Calculated properties

When Lu2PtSi2 (C2/m) is calculated with r²SCAN, the bulk modulus B is 121 GPa.
We ran r²SCAN on Pd₈Ge₃ (P-3, No. 147) and found that its bulk modulus B is 169 GPa.
When YCoAl₂ (130) (Cmcm, No. 63) (no spin) is calculated with r²SCAN, the workfunction is 3.62 eV.
Experiment gives VPO4 (Cmcm) a volume of 10.65 Å³/atom (diffraction). We ran r2SCAN+U+rVV10 on CrVO4-type vanadium(III) phosphate and found that its cell volume per atom is 10.6 Å3/atom.
We ran r²SCAN on aluminum telluride (Cc, No. 9) and found that its bulk modulus B is 27 GPa.
When NbVSi4 (P2) is calculated with r²SCAN, the bulk modulus B is 184 GPa.
We ran r²SCAN on HfTiB₄ (10-12) (P6/mmm, No. 191) and found that its meta-GGA (r2SCAN) adsorption energy for *H is -1.00 eV, its meta-GGA (r2SCAN) adsorption energy for *N is -1.87 eV and its E_ads(H) − E_ads(N) (r2SCAN) is 0.87 eV.
We ran HSE06 on Hf₃GeO₈ (I-42m, No. 121) and found that its cell volume per atom is 10.8 Å3/atom.
We ran r²SCAN on Hf₄Co₇Ge₆ (211) (Im-3m, No. 229) (remark: on (211), N next to Hf, H to Co and Hf) and found that its energy barrier for NH₃ dissociation from the molecularly adsorbed state (r²SCAN) is 0.72 eV, its final-state energy for NH₃ dissociation onto adjacent sites (r2SCAN) is -1.87 eV and its r2SCAN transition-state energy for NH₃ dissociation is -0.749 eV.
We ran DD-RSH-CAM with spin-orbit coupling on LiSb3O8 (C2/c) and found that its computed energy gap is 4.72 eV.
When Li24CrNb7O28 (P1) is calculated with HSE06, the computed energy gap is 1.41 eV.
When AgCuZnSiTe₄ (I-4, No. 82) is calculated with HSE06, the computed energy gap is 0.98 eV.
We ran r²SCAN on Zr₃Co₄Ge₄ (Immm, No. 71) and found that its modulus of rigidity is 92 GPa and its Young's modulus of elasticity is 229 GPa.
When GeV₄Te₈ (F-43m, No. 216) is calculated with r²SCAN, the cell volume per atom is 27.0 Å3/atom.
We ran r²SCAN on Ca₂Pt₃O₈ (0001) (R-3m, No. 166) and found that its ionization potential is 3.04 eV.
We ran r2SCAN+U on Mg₂MnSbO₆ (P1, No. 1) and found that its heat of formation is -2.33 eV per atom.
We ran r²SCAN on interstitial H in CaFe5As3 (P21/m) and found that its interstitial hydrogen binding energy is -0.53 eV, its excess volume of the cell with one added H atom over the pristine cell is 2.9 Å3, its ΔM_tot of the cell on adding one H atom is 0.24 Bohr magnetons and its decrease in total magnetic moment on adding one H atom is -0.24 Bohr magnetons.
We ran r²SCAN on Mn₃As₂ (20-1) (C2/m, No. 12) and found that its workfunction is 3.92 eV.
When Cu4MnTe4 (C2/m) is calculated with r²SCAN, the modulus of rigidity is 18 GPa and the Young's modulus of elasticity is 49 GPa.
When PtPbBi (P2/m) is calculated with r²SCAN, the heat of formation is -0.25 eV per atom.
We ran r2SCAN+rVV10 on Cs₈Cu₁₆PtV₇Se₃₂ (1-11) (P1, No. 1) (remark: may be polar) and found that its surface energy γ is 0.30 J m⁻².
Measurements on FeAsSe (P21/c) find a density of 7.24 g/cm³ (arsenopyrite type, 298 K, X-ray density). We ran r²SCAN on arsenopyrite-type FeAsSe and found that its crystal density is 7.34 g cm⁻³ and its atomisation energy per atom is 3.59 eV per atom.
When Al₃TiN₄ (Pm-3m, No. 221) is calculated with r²SCAN (remark: the magnetic order is undecided), the net magnetic moment μ is 0.03 Bohr magnetons per atom.
We ran r2SCAN+U on YBiFe6(BO3)8 (P2) and found that its maximum on-site magnetic moment is 4.04 Bohr magnetons, its magnetization is 0.00 T and its energy advantage of parallel spin alignment over the best alternative arrangement is -21 meV per magnetic atom.
We ran r2SCAN+rVV10 on CsZnBi (P-6m2, No. 187) and found that its net magnetic moment μ is 0.00 Bohr magnetons per atom.
When TiCrAs₂ (10-10) (P-3m1, No. 164) is calculated with r²SCAN, the meta-GGA (r2SCAN) adsorption energy for *H is -0.338 eV.
We ran r2SCAN+rVV10 on K₂In₂Te₃ (C2/m, No. 12) and found that its net magnetic moment μ is 0.00 Bohr magnetons per atom.
When Bi₁₂GaO₂₀ (I23, No. 197) is calculated with r2SCAN+rVV10, the bulk modulus B is 70 GPa.
We ran r2SCAN+rVV10 on ZnZr₆N₄ (Cmcm, No. 63) and found that its bulk modulus B is 199 GPa.
We ran r2SCAN+rVV10 on Sc₄SiSe₃ (I4/mmm, No. 139) and found that its elongation of the crystal's equilibrium form is 1.06, its flatness of the minimum-surface-energy crystal shape is 1, its weighted surface energy γ̄ (Wulff shape) is 0.81 J m⁻², its nanoparticle formation energy (size 5 nm) is -1.496 eV per atom and its sphericity of the equilibrium crystal shape is 0.82.
We ran r²SCAN on C₆H₅N₃ (101) (P2₁/m, No. 11) and found that its surface energy γ is 0.03 J m⁻².
We ran r2SCAN (on a learned potential's structures, which DFT didn't relax again where its forces were small, with any size correction from that potential's own relaxations) on CdGa₂GeO₆ (R3, No. 146) and found that its 3D percolation barrier for vacancy-mediated O migration is 1.12 eV.